At the PET-MAD-S 1.6 (machine-learned potential) level, AuAlS2 (R3m) shows a volume per atom of 18.2 A^3/atom.
According to DFT-LDA, YCrCo6 (P4/mmm) (remark: doubtful) has a volume per atom of 11.3 A^3/atom.
At the DFT (PBEsol) level, K4OBr2 (I4/mmm) (+3% uniaxial strain along [110]) shows a volume per atom of 31.2 A^3/atom. When unstrained K4OBr2 (I4/mmm) is measured, the volume is 31.25 Å³/atom (diffraction).
At the PET-OMat-S (machine-learned potential) level, SrFe₂Se₆ (P3̄1m) (at 1 GPa) shows a volume per atom of 22.2 A^3/atom.
According to PET-MAD-S 1.6 (machine-learned potential), niobium(IV) carbide (P6̄m2) has a volume per atom of 11.7 A^3/atom. In experiments on NbC (Fm-3m), the volume is 11.16 Å³/atom (diffraction).
According to DFT-LDA, U₂RhC₂ (I4/mmm) has a volume per atom of 14.1 A^3/atom.
At the r2SCAN meta-GGA level, CdRhSi₂ (P4/nmm) shows a volume per atom of 16.0 A^3/atom.
At the HSE06 hybrid DFT level, WRuNi₂Ge₂ (P4mm) shows a volume per atom of 13.3 A^3/atom.
At the PET-OMat-S (machine-learned potential) level, SrCa₄Ag₅ (P4/mmm) (-0.5% biaxial strain in the (001) plane) shows a volume per atom of 26.6 A^3/atom.
According to r²SCAN+rVV10, hcp chromium metal (P6₃/mmc) has a volume per atom of 11.5 A^3/atom. In experiments on Cr (Im-3m), the volume is 11.99 Å³/atom (diffraction).
At the optPBE-vdW level, Sn₅S₂SeTe₂ (R3̄m) (+0.8% biaxial strain in the (0001) plane) shows a volume per atom of 29.4 A^3/atom.
At the r²SCAN+rVV10 level, Ti5Ru4Al (P4/mmm) shows a volume per atom of 14.6 A^3/atom.
According to DFT (PBEsol), NaLaZr₂O₆ (R3) (-1.5% uniaxial strain along [1-100]) has a volume per atom of 13.4 A^3/atom.
At the PET-OMat-S+D3(BJ) (machine-learned potential) level, H₃GaNF₃ (Aem2) (+0.75% biaxial strain in the (010) plane) shows a volume per atom of 9.3 A^3/atom. Measurements on unstrained H3GaNF3 (Aem2) find a volume of 9.14 Å³/atom (diffraction).
According to r2SCAN meta-GGA, Pb₂Hf₇O₁₆ (R3̄) has a volume per atom of 12.5 A^3/atom.
At the CHGNet 0.3.0 (machine-learned potential) level, Ti2VTe4 (P-1) (+1.6% biaxial strain in the (001) plane) shows a volume per atom of 24.5 A^3/atom.
According to PET-OMat-S (machine-learned potential), TaNbCo₂Ag₄ (P4̄m2) has a volume per atom of 15.7 A^3/atom.
At the r2SCAN meta-GGA level, Ba₂WAgO₆ (C2/m) shows a volume per atom of 14.7 A^3/atom.
According to DFT (PBEsol), Al₂NbB₄ (Immm) has a volume per atom of 9.5 A^3/atom.
According to r2SCAN meta-GGA, NaFe₂BiO₆ (R3) (no spin) has a volume per atom of 10.2 A^3/atom.
According to HSE06 hybrid DFT, KNaBeGeCl₆ (R3) has a volume per atom of 29.4 A^3/atom.
At the PET-MAD-S 1.6 (machine-learned potential) level, calcium orthostannate (Pbam) (+1.5% biaxial strain in the (010) plane) shows a volume per atom of 13.2 A^3/atom. When unstrained Ca2SnO4 (Pbam) is measured, the volume is 13.02 Å³/atom (diffraction).
At the DFT (PBEsol) level, ZnIn3AsSe4 (P1) (P1 order with 39% unlike pairs) shows a volume per atom of 27.0 A^3/atom.
According to DFT (PBEsol), Hg₃Zn₃SSe₅ (P3m1) (+1.2% biaxial strain in the (0001) plane) has a volume per atom of 25.4 A^3/atom.
At the PBEsol+D3 level, BaSrTl₂I₆ (R3) (remark: doubtful: it relaxed to a cell whose proportions differ from the given one's by over 8%) shows a volume per atom of 44.9 A^3/atom.
At the PET-OMat-S (machine-learned potential) level, Ti5W3C2N2 (C2) shows a volume per atom of 12.7 A^3/atom.
According to DFT (PBEsol), chromium monotelluride (I4̄m2) (remark: not the ground state) has a volume per atom of 25.1 A^3/atom. Measurements on CrTe (P63/mmc) find a volume of 21.31 Å³/atom (diffraction).
According to r2SCAN meta-GGA, Cs₂NbI₆ (Fm3̄m) (-2.4% biaxial strain in the (110) plane) has a volume per atom of 42.7 A^3/atom.
According to HSE06 hybrid DFT, Pd₂AlPb (P2₁/c) has a volume per atom of 18.2 A^3/atom.
At the r²SCAN+D3(BJ) level, Sc₂S₂Se (R3̄m) shows a volume per atom of 22.3 A^3/atom.
According to HSE06 hybrid DFT, Sc4TeSe5 (C2) (+2.4% uniaxial strain along [100]) has a volume per atom of 25.5 A^3/atom.
According to HSE06 hybrid DFT, Al4GeSb2Se (I-42m) has a volume per atom of 26.6 A^3/atom.